Simulation summary

ordered Zr0.5Hf0.25Ti0.25O2 in No. 1, +1% biaxial strain in the (100) plane; DFT (LDA); volume 11.0 Å³ per atom
CdSbSnBr in No. 59, +1.5% uniaxial strain along [010]; SevenNet-l3i5 (machine-learned potential); volume 30.0 Å³ per atom
ordered MoSe1.5Te0.5 in No. 156, P3m1 order with 24% unlike pairs; PBE+D3(BJ); volume 20.8 Å³ per atom
Zr3Ni3Sb4 in No. 220; PET-OMAD-S (machine-learned potential); volume 18.3 Å³ per atom [measured: volume = 18.60 Å³/atom (295 K, diffraction)]